Computed values

We ran HSE06 hybrid DFT on NiSb<sub>2</sub>O<sub>6</sub> (P321) and found that its maximum magnitude of the atomic-sphere moment μ(Ni) is 1.71 μB. In experiments on NiSb2O6 (P42/mnm), the ordered moment is 1.6 μB (for Ni, 1.5 K, neutron powder diffraction).
We ran HSE06 hybrid DFT on Li<sub>4</sub>NiRhO<sub>6</sub> (C2) and found that its maximum magnitude of the atomic-sphere moment μ(Rh) is 0.56 μB and its maximum magnitude of the atomic-sphere moment μ(O) is 0.12 μB.
When Li<sub>4</sub>NiSi<sub>2</sub>O<sub>7</sub> (P1) is calculated with HSE06 hybrid DFT, the maximum magnitude of the atomic-sphere moment μ(Ni) is 1.67 μB.
We ran HSE06 hybrid DFT on Rb<sub>2</sub>CeMnO<sub>4</sub> (P2/m) and found that its maximum magnitude of the atomic-sphere moment μ(Mn) is 4.33 μB.
We ran HSE06 hybrid DFT on NiMnI<sub>4</sub> (R-3m) and found that its maximum magnitude of the atomic-sphere moment μ(Mn) is 4.61 μB, its maximum magnitude of the atomic-sphere moment μ(Ni) is 1.56 μB and its maximum magnitude of the atomic-sphere moment μ(I) is 0.15 μB.
When Cs<sub>5</sub>As<sub>2</sub>Cl<sub>2</sub> (Cmce) is calculated with HSE06 hybrid DFT, the maximum magnitude of the atomic-sphere moment μ(As) is 0.14 μB.
We ran HSE06 hybrid DFT on MnAuI<sub>6</sub> (C2/m) and found that its maximum magnitude of the atomic-sphere moment μ(Mn) is 4.34 μB and its maximum magnitude of the atomic-sphere moment μ(I) is 0.13 μB.
We ran HSE06 hybrid DFT on KPbMnCl<sub>6</sub> (C2/c) and found that its maximum magnitude of the atomic-sphere moment μ(Mn) is 3.74 μB.
We ran HSE06 hybrid DFT on CaMnO<sub>3</sub> (R-3) and found that its maximum magnitude of the atomic-sphere moment μ(Mn) is 2.66 μB. In the lab, CaMnO3 (perovskite, Pnma) shows an ordered moment of 2.6 μB (for Mn, neutron diffraction).
When cubic double perovskite Sr<sub>2</sub>CrReO<sub>6</sub> is calculated with HSE06 hybrid DFT, the maximum magnitude of the atomic-sphere moment μ(Cr) is 2.32 μB and the maximum magnitude of the atomic-sphere moment μ(Re) is 0.90 μB.
When BaCo3(CO3)4 (R3) is calculated with HSE06 hybrid DFT, the maximum magnitude of the atomic-sphere moment μ(Co) is 2.64 μB.
When RbNiRuCl<sub>6</sub> (P312) is calculated with HSE06 hybrid DFT, the maximum magnitude of the atomic-sphere moment μ(Ni) is 1.69 μB and the maximum magnitude of the atomic-sphere moment μ(Ru) is 0.74 μB.
We ran HSE06 hybrid DFT on NbP2S6 (P1) and found that its maximum magnitude of the atomic-sphere moment μ(Nb) is 0.60 μB.
We ran HSE06 hybrid DFT on Ni<sub>3</sub>PdSe<sub>6</sub> (R3) and found that its maximum magnitude of the atomic-sphere moment μ(Ni) is 1.19 μB.
When Sr2FeTaO6 (Fm-3m) is calculated with HSE06 hybrid DFT, the maximum magnitude of the atomic-sphere moment μ(Fe) is 4.06 μB.
When In<sub>2</sub>CrF<sub>4</sub> (P2/m) is calculated with HSE06 hybrid DFT, the maximum magnitude of the atomic-sphere moment μ(Cr) is 3.19 μB.
We ran HSE06 hybrid DFT on NpVF<sub>6</sub> (Fm-3m) and found that its maximum magnitude of the atomic-sphere moment μ(Np) is 2.64 μB and its maximum magnitude of the atomic-sphere moment μ(V) is 2.23 μB.
We ran HSE06 hybrid DFT on Cs<sub>2</sub>TlMoCl<sub>6</sub> (Fm-3m) and found that its maximum magnitude of the atomic-sphere moment μ(Mo) is 2.10 μB.
When Cs<sub>2</sub>InCrF<sub>6</sub> (Fm-3m) is calculated with HSE06 hybrid DFT, the maximum magnitude of the atomic-sphere moment μ(Cr) is 2.45 μB.
When Ba<sub>3</sub>FeTa<sub>2</sub>O<sub>9</sub> (C2/m) is calculated with HSE06 hybrid DFT, the maximum magnitude of the atomic-sphere moment μ(Fe) is 3.52 μB.
When Tl3Mn2Br2Cl5 (I4/mmm) is calculated with HSE06 hybrid DFT, the maximum magnitude of the atomic-sphere moment μ(Mn) is 4.43 μB.
We ran HSE06 hybrid DFT on CuFeRhO<sub>4</sub> (C222<sub>1</sub>) and found that its maximum magnitude of the atomic-sphere moment μ(Fe) is 4.03 μB, its maximum magnitude of the atomic-sphere moment μ(Cu) is 0.73 μB and its maximum magnitude of the atomic-sphere moment μ(O) is 0.15 μB.
When Cd2MnI6 (P-31m) is calculated with HSE06 hybrid DFT, the maximum magnitude of the atomic-sphere moment μ(Mn) is 4.63 μB.
We ran HSE06 hybrid DFT on Y<sub>2</sub>Mn<sub>3</sub>Sb<sub>3</sub>O<sub>14</sub> (C2/m) and found that its maximum magnitude of the atomic-sphere moment μ(Mn) is 4.34 μB.